DFT results

At the HSE level, PdFeSr2O6 in R-3 shows a sizes of the largest moments within atomic spheres (Fe) of 3.88 μB, a sizes of the largest moments within atomic spheres (O) of 0.17 μB and a sizes of the largest moments within atomic spheres (Pd) of 0.11 μB. At the HSE level, V2ThO6 in C2/m shows a sizes of the largest moments within atomic spheres (V) of 0.79 μB. At the HSE level, Mn3GdRa4O12 in R-3m shows a sizes of the largest moments within atomic spheres (Gd) of 6.84 μB, a sizes of the largest moments within atomic spheres (Mn) of 2.56 μB and a sizes of the largest moments within atomic spheres (O) of 0.13 μB. According to HSE, Pt2NiRb2O6 in C2/m has a sizes of the largest moments within atomic spheres (Ni) of 1.71 μB. According to HSE, InZn2F8 in P-1 has a sizes of the largest moments within atomic spheres (F) of 0.18 μB and a sizes of the largest moments within atomic spheres (Zn) of 0.15 μB. According to HSE, PbNaRb2F6 in I4/m has a sizes of the largest moments within atomic spheres (Pb) of 0.19 μB and a sizes of the largest moments within atomic spheres (F) of 0.10 μB. At the HSE level, ScCuTlBr6 in C2 shows a sizes of the largest moments within atomic spheres (Cu) of 0.59 μB. At the HSE level, Tl3PaSb3S8 in R-3m shows a sizes of the largest moments within atomic spheres (Pa) of 0.90 μB. At the HSE level, Ba2InTiS5 in Cmc21 shows a sizes of the largest moments within atomic spheres (Ti) of 0.80 μB. At the HSE level, NiNb2S5 in C2/m shows a sizes of the largest moments within atomic spheres (Ni) of 0.92 μB and a sizes of the largest moments within atomic spheres (Nb) of 0.14 μB. At the HSE level, CuBr2 in C2/m shows a sizes of the largest moments within atomic spheres (Cu) of 0.56 μB and a sizes of the largest moments within atomic spheres (Br) of 0.15 μB. When it is measured, the ordered moment is 0.39 μB (for Cu, at 1.8 K, by neutron diffraction, on a powder). According to HSE, MnMgP2O7 in P21/c has a sizes of the largest moments within atomic spheres (Mn) of 4.25 μB.